Simulation summary

Crystal  Space group  System  Method  Remark  Result  expt.
Mo2WC3  #187  +2% uniaxial strain along [1-100]  LDA  -  DOS within ~0.2 eV of EF 0.206 states/eV per atom  -
Si5CGe4  #160  -  r2SCAN+SOC  -  DOS within ~0.2 eV of EF 0.061 states/eV per atom  -
alpha-tin(II) oxide  -  -0.8% biaxial strain in the (001) plane  PBE+D3(BJ)  -  min. optical phonon freq. at Γ (imag. as negative) 112.5 cm^-1  -
SnCdCu2O4  #12  -3.6% biaxial strain in the (100) plane, other dimensions held  GGA-PBEsol  doubtful  energy difference ΔE with respect to the unstrained lattice 29.19 meV atom⁻¹  -
γ-trisilicon tetranitride  -  -  GGA-PBE  -  theoretical bandgap 3.29 eV  band gap = 5.05 eV
ordered In0.5Al0.5Bi  #160  +1.6% biaxial strain in the (0001) plane  revTPSS  -  theoretical bandgap 0.00 eV  -
HfZr2SiO8  Pmmm  -  SevenNet-l3i5 (machine-learned potential)  -  atomic volume 11.9 A^3/atom  -
CoPtCu  I4mm  -  LAK  doubtful: it includes the strain energy of another functional's geometry  E_form -0.08 eV atom⁻¹  -
Sc4O3S3  P2/m  -  SevenNet-l3i5 (machine-learned potential)  -  min. optical phonon freq. at Γ (imag. as negative) -177.1 cm^-1  -
BiSb5Se3Te6  -  2D slab, +1.5% uniaxial strain along a shortest lattice vector  PBE0@PBE  -  IP 5.46 eV  -
CrVSr2O5  #46  -  PBE+U  -  theoretical Eg sampled on the k-grid (possibly larger than the full-zone gap, set to 0 when less than 0.1 eV) 0.37 eV  -
Ge2ZrTiO6  #123  -  MACE-MPA-0 (machine-learned potential)  -  atomic volume 13.4 A^3/atom  -
WTiC  #156  -  GGA-PBEsol  without LO-TO splitting  highest-frequency Γ mode without LO–TO splitting 689 cm^-1  -
AlBSb2  #156  -  r2SCAN+rVV10  -  E_form 0.26 eV atom⁻¹  -
ordered Sc0.5In0.5N  #227  -  MACE-MPA-0+D3(BJ) (machine-learned potential)  -  atomic volume 11.9 A^3/atom  -
LaNbO3  Pm-3m  -  GGA-PBEsol  -  atomic volume 13.0 A^3/atom  -
ordered Rb0.5K0.5Cl  #123  +1.5% uniaxial strain along [100], other dimensions held  r²SCAN  -  energy difference ΔE with respect to the unstrained lattice 0.683 meV atom⁻¹; uniaxial stress σ (positive in tension) 0.423 GPa  -
ZnCdMgO3  #156  -3% biaxial strain in the (0001) plane  GGA-PBEsol  -  lattice constant a 3.006 Å; lattice constant c 7.879 Å; crystallographic density Dx 6.735 g/cm^3; mean distance to the closest neighbouring atom 2.137 Å; minimum first-shell distance around Mg 2.086 Å; maximum first-shell bond length around magnesium 2.102 Å  -
ordered Si0.5Ge0.5  #187  -1.5% biaxial strain in the (10-10) plane  GGA-PBE  -  atomic volume 21.6 A^3/atom  -
ordered ZnSe0.5Te0.5  #160  -  PET-OMat-S (machine-learned potential)  without LO-TO splitting  highest-frequency Γ mode without LO–TO splitting 197 cm^-1  -
corundum-type gallium sesquioxide  -  at 3 GPa  HSE06@PBE  -  theoretical lowest direct bandgap 4.830 eV  Ga2O3 (corundum, R-3c) at ambient pressure: smallest direct gap = 5.32 eV
In2GaAlAs4  R3m  -1.5% uniaxial strain along [0001]  LDA  -  theoretical bandgap 0.00 eV  -
AlHf6SiC4  #187  -  GGA-PBEsol  -  DOS within ~0.4 eV of EF 0.257 states/eV per atom  -
OsK2Cl4Br2  #44  -  GGA-PBE  -  DOS within ~0.2 eV of EF 0.546 states/eV per atom; spin polarization P close to the Fermi level -99.59 %; maximum spin magnetic moment on a single atom 1.313 μ_B  -